DFT results

| crystal | symmetry | functional | remark | result | experimental value |
|---|---|---|---|---|---|
| BaHgF4 | P4/mmm | HSE06 | - | calculated minimum direct energy gap 4.265 eV; median optical transition energy 14.15 eV | - |
| IrTaGe | P-6m2, No. 187 | r2SCAN | - | density of states N(E) averaged over approximately E<sub>F</sub> ± 0.2 eV 0.233 states/eV per atom; direction-averaged Drude plasma frequency 3.642 eV; bare in-plane plasma frequency ω<sub>p</sub>,ab 3.836 eV; Drude plasma frequency for light polarized along c 3.218 eV; direction-averaged resistivity scaling figure of merit (ρ<sub>0λ</sub>) 23.67 10⁻¹⁶ Ω m²; (ρλ)_ab 22.58 10⁻¹⁶ Ω m² | - |
| MgGeO3 | P21/m | HSE06+D3 | - | calculated minimum direct energy gap 5.401 eV | MgGeO3 (Pbca): optical gap = 5.68 eV (polycrystal, 295 K, diffuse reflectance) |
| Ge<sub>2</sub>Sc<sub>2</sub>S<sub>2</sub>Te<sub>3</sub> | R3m, No. 160 | r2SCAN+rVV10 | doubtful: two programs disagree under rVV10 | hole conductivity effective mass (directional harmonic mean) 1.432 m_0 | - |
| YInSc<sub>2</sub>N<sub>4</sub> | P4mm, No. 99 | r2SCAN | - | effective mass of electrons 0.31 m_0 | - |
| Al<sub>2</sub>InScN<sub>4</sub> | C2/m, No. 12 | GW (G0W0 from r2SCAN) | - | calculated E<sub>gap</sub> 3.34 eV | - |
| Zn<sub>3</sub>Cd<sub>2</sub>MgSe<sub>6</sub> | Cm, No. 8 | PBEsol | - | hole conductivity effective mass (directional harmonic mean) 0.255 m_0; G<sub>VRH</sub> 20.25 GPa; VRH Young's modulus 54.21 GPa; Hill-averaged Poisson ratio 0.339; longitudinal acoustic velocity (polycrystalline average) 4.025 km s⁻¹ | - |
| Mg2B3 | C2/m | MACE-MPA-0 (machine-learned potential) | - | V/N 13.4 Å3/atom | - |
| ScSb3Se4TeS | Pm | rVV10 | - | hole conductivity effective mass (directional harmonic mean) 0.207 m_0; G<sub>VRH</sub> 19.96 GPa; VRH Young's modulus 50.27 GPa; highest zone-center phonon frequency of the computed cell 226.5 1/cm; formation energy referenced to the Pm phases of ScSb<sub>3</sub>Se<sub>4</sub>Te<sub>2</sub> and ScSb<sub>3</sub>Se<sub>4</sub>S<sub>2</sub> 20.38 meV atom⁻¹; Hill-averaged Poisson ratio 0.260 | - |
| CoScC<sub>2</sub> | Amm2, No. 38 | WC | doubtful | mean magnitude of the group velocity on the Fermi surface 2.401 10⁵ m/s | - |
| HfCaN<sub>2</sub> | I4<sub>1</sub>/amd, No. 141 | PET-OMat-S (machine-learned potential) | - | lowest ω<sub>opt</sub>(Γ) (< 0 if imaginary) -205.4 1/cm | - |
| Zn<sub>2</sub>RuSc<sub>2</sub> | I4/mmm, No. 139 | r2SCAN | - | enthalpy of formation -0.48 eV/atom | - |